Computed values

According to PBE, Heusler MnRh2Ge in Fm-3m has a density of states within about 0.2 eV of the Fermi energy of 0.505 states/eV per atom, a Fermi velocity averaged over the Fermi surface of 3.855 10⁵ m/s, an electron spin polarization in an energy window around E_F of 15.58 % and a largest on-site spin moment of 3.695 Bohr magnetons.

According to PW91, beta-MnO2 in P4_2/mnm (under biaxial strain of -1.2% in the (001) plane) has a total density of states (TDOS) at E_F of 0.248 states/eV per atom and a largest on-site spin moment of 2.362 Bohr magnetons. When unstrained MnO2 (P42/mnm) is measured, the ordered moment is 2.34 μB (for Mn).